formula	symmetry	case	method	remark	net spin moment [μB per atom]	experimental value
LiMn3S4F2	P-3m1	-	rVV10	-	1.19	-
Gd4O4SeS	C2/m	-	HSE	-	2.80	-
BaNi2Si2O7	I4/mmm	-	HSE	not the ground state	0.33	-
Co-Zn compound CoZn3	I4/mmm	lattice parameters set to CoPt3 values	GGA-PBEsol	-	0.20	-
Cs2MoOBr5	I4mm	-1.5% (001) biaxial strain	PBEsol+U	-	0.11	-
Co2B (cobalt boride)	I4/mcm	-	optB88-vdW	-	0.61	saturation moment per atom = 0.507 μB (printed per 3d atom)
Rb2FeRuO6 (rubidium iron ruthenium oxide)	R3m	-	TPSS	-	0.16	-
Fe-Ga compound Fe5Ga	Cmmm	-	DFT-LDA	-	1.82	-
Mn2Ge (manganese germanide)	P63/mmc	+1% (0001) biaxial strain	DFT-LDA	-	1.75	-
EuMn2As2	P-3m1	-	r²SCAN+SOC	not the ground state	2.57	-
Co-Pt-Cu compound Co2Pt3Cu	P4/mmm	-	WC	-	0.80	-
LaCo2Ga	R-3m	-	r²SCAN	-	0.81	-
CeZrPd2Sb2	C2/m	-1.5% uniaxial strain along [11-20]	GGA-PBEsol	-	0.00	-
Cr2MoFe6Si3 (chromium molybdenum iron silicide)	Immm	-	r²SCAN	-	0.50	-
Heusler FeCo2Ge	-	-	rMGGAC	-	1.50	saturation moment per atom = 1.525 μB (polycrystal, magnetometry)
MnCo2Sn	P4/mmm	-	GGA-PBEsol	-	1.25	MnCo2Sn (L21): saturation moment per atom = 1.27 μB (spontaneous magnetisation at 4.2 or 5 K)